DFT results

crystal & symmetry & case & functional & remark & result & expt. \\
\hline
orthorhombic V2Zn5In & C222 & - & HSE12s & - & DOS within ~0.2 eV of EF 0.291 states/eV per atom; spin polarization around the Fermi energy -30.01 %; largest on-site spin moment 2.831 Bohr magnetons & - \\
In3Al2As3Sb2 & R3m & - & PBE0 & - & theoretical lowest direct bandgap 0.747 eV & - \\
kesterite-type Li2CuPS4 & - & - & DD-RSH-CAM & - & theoretical lowest direct bandgap 4.226 eV & - \\
trigonal GaAl2BP4 & P3m1 & +1.5% biaxial strain in the (0001) plane, other dimensions held & SevenNet-0+D3(BJ) (machine-learned potential) & - & energy relative to the unstrained structure 4.929 meV/atom; average in-plane stress (tensile positive) 2.874 GPa & - \\
Al5P3As2 & R3m & -1.2% biaxial strain in the (0001) plane & r2SCAN meta-GGA & - & strain perpendicular to the (0001) plane 0.606 % & - \\
tetragonal Ti3MoCuNi & I4/mmm & - & CHGNet 0.3.0 (machine-learned potential) & - & lowest zone-centre optic mode frequency (negative when imaginary) 36.80 cm-1 & - \\
tetragonal ordered Mg0.4Cd0.6Te & I-4m2 & - & r2SCAN+D4 & - & theoretical VBM–CBM gap 1.86 eV & Mg0.4Cd0.6Te (alloy, F-43m): band gap 2.35 eV (film, 5 K) \\
orthorhombic Mg6La4AgAu & Fmm2 & - & r2SCAN+SOC & - & mean atomic volume 26.9 Å³ per atom & - \\
trigonal HfZr3SSe7 & P3m1 & - & evGW0@r2SCAN & - & theoretical lowest direct bandgap 1.897 eV & - \\
rhombohedral Cd6HgSe3Te4 & R3m & - & Stillinger-Weber (force field) & - & Voigt–Reuss–Hill shear modulus 22.43 GPa; Young's modulus E in the Hill approximation 58.02 GPa; c11 78.73 GPa; c12 31.71 GPa; c13 29.28 GPa; c33 82.67 GPa & - \\
FeGe3Se2Te2 & Cm & - & PET-OMat-S (machine-learned potential) & not the ground state & mean atomic volume 24.5 Å³ per atom & - \\
tetragonal FePt2Ni & P4/mmm & +1% biaxial strain in the (001) plane & DFT (PBEsol) & - & DOS within ~0.2 eV of EF 0.879 states/eV per atom; mean magnitude of the group velocity on the Fermi surface 3.251 10⁵ m/s; spin polarization around the Fermi energy -55.66 %; largest on-site spin moment 3.181 Bohr magnetons; energy relative to the unstrained structure 2.632 meV/atom; average in-plane stress (tensile positive) 3.075 GPa & - \\
Zr4SnC2Se & P-6m2 & - & TPSS & - & DOS within ~0.2 eV of EF 0.366 states/eV per atom & - \\
cubic AlSe & Fm-3m & - & PET-MAD-S 1.6 (machine-learned potential) & - & ΔEf -0.52 eV atom⁻¹ & - \\
InBiS3 & Cmc21 & - & HSE06+D3(BJ) & - & theoretical VBM–CBM gap 2.00 eV & InBiS3 (Pnma): band gap 1.3 eV (film, 500 nm, optical absorption) \\
TiRe3S5Te3 & P3m1 & - & GAM & - & theoretical VBM–CBM gap 0.00 eV & - \\
Mg4Sb5As3 & P1 & - & r2SCAN meta-GGA & - & mean atomic volume 32.3 Å³ per atom & - \\
Zr2Co2Ag & Immm & - & DFT (PBEsol) & - & ΔEf -0.23 eV atom⁻¹ & - \\
hexagonal Ru7Rh & P-6m2 & - & DFT (PBEsol) & - & mean atomic volume 13.3 Å³ per atom & - \\
cubic LiMgZrAu & F-43m & - & PET-OMAD-S+D3(BJ) (machine-learned potential) & - & mean atomic volume 16.7 Å³ per atom & - \\
monoclinic Cs2Na3LiAsP & Pm & - & PBEsol+D3 & - & theoretical VBM–CBM gap 0.48 eV & - \\
tetragonal Zn5Ag & P4/mmm & - & HSE12s & - & DOS within ~0.2 eV of EF 0.236 states/eV per atom & - \\
L10 NiPd & - & - & r2SCAN meta-GGA & - & magnetic moment per atom 0.61 μB/atom & - \\
orthorhombic Sn2Se & Cmcm & at 2 GPa & r2SCAN+rVV10 & - & mean atomic volume 30.4 Å³ per atom & - \\
orthorhombic LaZnAl & Imm2 & +2% biaxial strain in the (001) plane & SevenNet-0 (machine-learned potential) & - & mean atomic volume 23.8 Å³ per atom & - \\
cubic NbVTa2 & Fm-3m & - & MACE-MPA-0 (machine-learned potential) & - & lowest zone-centre optic mode frequency (negative when imaginary) 110.2 cm-1 & - \\
tetragonal Y2SnMoO8 & I-4 & - & DFT (PBEsol) & - & theoretical lowest direct bandgap 2.631 eV & - \\
monoclinic SnBr2 & C2/m & - & rVV10 & - & lowest zone-centre optic mode frequency (negative when imaginary) 24.28 cm-1 & - \\
tetragonal Ta2Pd & I4/mmm & - & optB86b-vdW & without LO-TO splitting & highest phonon wavenumber at q = 0 (without LO–TO splitting) 171 cm-1 & - \\
orthorhombic HgZn2S2Se & Imm2 & - & Stillinger-Weber (force field) & - & mean atomic volume 22.4 Å³ per atom & - \\
Ta2Au & Fmmm & - & HSE06 hybrid DFT & - & DOS within ~0.4 eV of EF 0.499 states/eV per atom & - \\
tetragonal RuRhPt4Al6 & I4/mmm & - & DFT (PBEsol) & doubtful: the cell and its end members may not have kept one structure & mixing energy relative to RhPt2Al3 and RuPt2Al3 in the P4/mmm structure 0.921 meV/atom & - \\